DFT results

r2SCAN meta-GGA predicts that Na substituting for Sr in Sr2Rh3Sn (R-3m) (1 in 8) has an a of 5.755 Å, a unit-cell edge length c of 12.73 Å, a ⟨d_NN⟩ (dopant site, 16-fold coordination) of 3.275 Å and a volume change per atom of -1.388 %.

DFT (PBEsol) predicts that a copper atom occupying an iron lattice site (CuFe) in FeCr7 (R-3m) (sublattice concentration 1/4) has an a of 7.950 Å, a unit-cell edge length c of 9.734 Å, a ⟨d_NN⟩ (dopant site, 8-fold coordination) of 2.484 Å and a volume change per atom of 0.304 %.

r2SCAN meta-GGA gives a nickel atom occupying an aluminum lattice site (NiAl) in Al6Ge5 (R-3c) (sublattice concentration 1/24) an a of 11.36 Å, a unit-cell edge length c of 11.69 Å, a ⟨d_NN⟩ (dopant site, 5-fold coordination) of 2.432 Å and a volume change per atom of -0.997 %.

r2SCAN meta-GGA gives a lanthanum atom occupying a uranium lattice site (La_U) in V2U (Fd-3m) (sublattice concentration 1/8) an a of 7.325 Å, a ⟨d_NN⟩ (dopant site, 16-fold coordination) of 3.131 Å and a volume change per atom of 2.451 %.

r2SCAN meta-GGA gives a gallium atom occupying an indium lattice site (GaIn) in indium monosulfide (InS) (Pnnm) (sublattice concentration 1/16) an a of 4.719 Å, a b of 10.60 Å, a unit-cell edge length c of 3.942 Å, a ⟨d_NN⟩ (dopant site, 4-fold coordination) of 2.445 Å and a volume change per atom of -0.690 %.

r2SCAN meta-GGA gives NbAs2 (C2/m) an a of 9.375 Å, a b of 3.420 Å and a unit-cell edge length c of 7.837 Å. When it is measured, a = 9.354, b = 3.381, c = 7.799 Å (on the paper's own axes).

DFT (PBEsol) predicts that Mo2VS4 (P-1) has an a of 3.140 Å, a b of 5.949 Å and a unit-cell edge length c of 6.486 Å.

DFT (PBEsol) predicts that a nickel atom occupying a palladium lattice site (NiPd) (site 3 of 3) in Pd3Co11 (P3m1) (x_Ni = 16.7%) has an a of 2.536 Å, a unit-cell edge length c of 28.36 Å, a ⟨d_NN⟩ (dopant site, 12-fold coordination) of 2.494 Å and a volume change per atom of -1.443 %.